Calculated properties

* half-Heusler ScAuSn [F-43m]: PBEsol bulk elastic modulus 102 GPa
* W2MoSi6 [C2/m], +1.5% [100] uniaxial strain, lateral dimensions fixed: PBEsol mean NN distance 2.607 Å, smallest first-neighbour distance of silicon 2.603 Å, distance from silicon to the furthest atom in its first coordination sphere 2.656 Å
* beta-tridymite SiO2 [P63/mmc], -1.2% biaxial strain in the (0001) plane: AM05 calculated E_g^dir 6.314 eV [observed: unstrained SiO2 (P42/mnm): optical gap 8.75 eV (single crystal, 290 K, optical absorption threshold)]
* cubic perovskite cesium cadmium fluoride [Pm-3m], +3.6% [001] uniaxial strain, lateral dimensions fixed: HSE06@PBE calculated VBM–CBM gap 5.16 eV
* Ag3CuAl8 [C222]: MACE-MPA-0 (machine-learned potential) frequency of the lowest Γ-point optical mode (negative values denote imaginary frequencies) 47.98 cm-1
* Sr2ZrSnO6 [P4/mmm]: MACE-MPA-0 (machine-learned potential) volume per atom 14.3 Å³ per atom
* Al3InN4 [Pm-3m]: PET-MAD-S 1.6 (machine-learned potential) bulk elastic modulus 254 GPa
* Mn2Ni3Au3 [P-4m2]: LDA (VWN) (remark: doubtful) density of states N(E) averaged over approximately E_F ± 0.2 eV 0.296 states/eV per atom, spin polarization ratio near the Fermi energy 42.31 %
* VBrCl [Cm], +1% [100] uniaxial strain, lateral dimensions fixed: MACE-MPA-0+D3(BJ) (machine-learned potential) (remark: doubtful) strain energy E_s 0.523 meV/atom, σ (uniaxial, tension positive) 0.717 GPa
* TaNbC2 [R-3m]: PBEsol mass per unit volume 11.25 g/cm^3, mean NN distance 2.219 Å, lattice constant a 3.143 Å, c lattice constant 15.41 Å, shortest interatomic distance involving Nb 2.232 Å
* Na3Li2F5 [I4/mmm]: PBEsol formation energy -2.78 eV per atom
* Mo2V2S5Se3 [P3m1], -1.6% uniaxial strain along [1-100]: PBE+D3(BJ) net spin moment 0.14 μB/atom
* CuPt-ordered Ga2AsSb: PBEsol volume per atom 25.6 Å³ per atom
* GeHfCSn [P3m1]: LAK density of states N(E) averaged over approximately E_F ± 0.2 eV 0.446 states/eV per atom
* CdMnPI [Cm], biaxially strained by +2% in the (001) plane, cell otherwise fixed: optB86b-vdW calculated VBM–CBM gap 0.00 eV
* NbMoCSi [R3m], biaxially strained by -3.6% in the (11-20) plane: PBEsol density of states N(E) averaged over approximately E_F ± 0.2 eV 0.753 states/eV per atom, mean Fermi speed 3.805 10⁵ m/s, strain energy E_s 31.18 meV/atom, mean in-plane stress σ_∥ (positive = tensile) -10.94 GPa
* GaY2N3 [P3m1]: PBEsol elastic stiffness constant C13 86.62 GPa, elastic stiffness constant C33 237.6 GPa, elastic stiffness constant C44 15.97 GPa
* L21 Rh2CuSn: MACE-MPA-0 (machine-learned potential) frequency of the lowest Γ-point optical mode (negative values denote imaginary frequencies) 157.9 cm-1
* NbPt2S2Te4 [P3m1]: PBE+D3(BJ) volume per atom 22.5 Å³ per atom
* In2AlAs2Sb [Imm2], biaxially strained by -2.4% in the (010) plane: PBEsol distance from antimony to the furthest atom in its first coordination sphere 2.743 Å, strain perpendicular to the (010) plane 1.872 %
* IrPdNi2Si4 [Pm]: SevenNet-0 (machine-learned potential) formation energy -0.58 eV per atom
* WReSSe3 [P3m1]: PBE+D3(BJ) density of states N(E) averaged over approximately E_F ± 0.2 eV 0.463 states/eV per atom
* Ru3Pt2Ni3 [P4mm], using the Fe3Pt2Ni3 cell parameters: PBE density of states N(E) averaged over approximately E_F ± 0.2 eV 1.169 states/eV per atom
* CdZnO2 [Pmc2_1], ε_[001] = +3%, uniaxial: LDA calculated VBM–CBM gap 0.00 eV